Calculated properties

Compound; Symmetry; System; Functional; Remark; Result; experiment
SiGe; C2/m; at 2 GPa; HSE06; -; computed band gap 1.04 eV; Si0.5Ge0.5 (alloy, amorphous): optical gap = 1.45 eV (film, hydrogenated a-Si,Ge:H, about 50 at.% Ge, glow discharge, Tauc plot)
CoAlRuCu; I4/mmm, no. 139; -; PBEsol; -; ΔH_f -0.15 eV/atom; -
In3Al2As3Sb2; R3m, no. 160; -; MACE-MPA-0 (machine-learned potential); -; "C44 17.03 GPa; polycrystalline Poisson's ratio ν (Hill average) 0.316; empirical Vickers hardness estimate 3.062 GPa; longitudinal sound speed in the polycrystalline material 3.941 km s⁻¹; isotropic aggregate V_S 2.043 km s⁻¹; Debye temperature from elastic constants 220.0 K"; -
4H-SnS2; P63mc, no. 186; +1.8% [0001]/[1-100] shear strain; HSE06+D3; -; computed band gap 2.35 eV; unstrained SnS2 (4-layer polytype, P63mc): band gap = 2.22 eV (optical absorption)
cubic Cs2NaAlF6; Fm-3m; -2% biaxial strain in the (001) plane; r²SCAN; -; atomic volume 15.7 Å³ per atom; unstrained Cs2NaAlF6 (R-3m): volume = 16.42 Å³/atom (diffraction)
Si3GeC6; Cm, no. 8; biaxially strained by -0.75% in the (100) plane; LDA; -; computed band gap 0.66 eV; -
CsCl-type CoSi; -; +1% uniaxial deformation along [001], cell otherwise fixed; PBEsol; without LO-TO splitting; highest optical phonon frequency at Γ 278 cm^-1; unstrained CoSi (P213): highest zone-centre phonon = 420 cm⁻¹ (single crystal, infrared reflectivity)
rock-salt SnTe; -; -; LDA; -; "Hill shear modulus 33.55 GPa; Young's modulus E in the Hill approximation 82.73 GPa; C11 150.0 GPa; C12 2.44 GPa; C44 18.55 GPa; polycrystalline Poisson's ratio ν (Hill average) 0.233"; shear modulus = 20.8 GPa (isotropic average of measured elastic constants), Young's modulus = 51.2 GPa (ultrasonic pulse echo), C11 = 112.5 GPa (298 K), C12 = 2.1 GPa (298 K), C44 = 11.33 GPa (rock salt, 300 K), Poisson's ratio = 0.267 (isotropic average of measured elastic constants)
Li2Tl2STe3; C2, no. 5; (001) biaxial strain, ε_∥ = +1%, ε_⊥ = 0; GW (G0W0 from r²SCAN); -; computed min. direct gap 1.513 eV; -
BaP3; C2/m, no. 12; -; HSE06; -; atomic volume 24.8 Å³ per atom; -
Ti2Fe3P2; R3m, no. 160; -; r²SCAN; -; computed band gap 1.10 eV; -
InGa2P3; I-4m2, no. 119; under 4 GPa; GAM; -; lowest optical phonon frequency at Γ (imaginary shown as negative) 68.67 cm^-1; -